According to WC, Ta3NbGe2Se2 [C2, No. 5] has an energy relative to the composition-weighted average of Nb2GeSe and Ta2GeSe in their Imm2 forms of 4.275 meV per atom.

At the PBEsol level, a S substitutional on Cl in a sheet of YCl (with 5.56% sulfur) (remark: doubtful) shows a work function of 4.55 eV.

According to MACE-MPA-0 (machine-learned potential), HfZr4N5 [R-3m] has an isotropic shear modulus μ (Hill approximation) of 128.2 GPa, a VRH-averaged elastic modulus E of 329.4 GPa, an elastic stiffness constant C11 of 417.5 GPa, an elastic stiffness constant C12 of 161.4 GPa, an elastic stiffness constant C13 of 185.7 GPa and an elastic stiffness constant C33 of 392.9 GPa.

At the PBEsol level, the (110) surface of Ta2O5 [Cmmm] (11.1 Å film) shows an ionization energy of 6.56 eV.

According to SevenNet-l3i5 (machine-learned potential), In3Ga2As5 [Imm2, No. 44] has a Debye temperature ΘD from the average sound velocity of 240.9 K.

Experiment gives TiSi2 (Fddd) a volume of 14.14 Å³/atom (diffraction). According to PBEsol, C54 TiSi2 [Fddd, No. 70] has a volume per atom of 13.8 Å3/atom.

According to MACE-MPA-0 (machine-learned potential), the NiAgAl2 (11-20) surface [R3m, No. 160] (7.1-Å-thick slab) has a specific surface energy of 1.08 J m-2.

At the HSE06@PBE level, BaWO4 [I4_1/amd, No. 141] shows a computed Eg (direct) of 6.281 eV.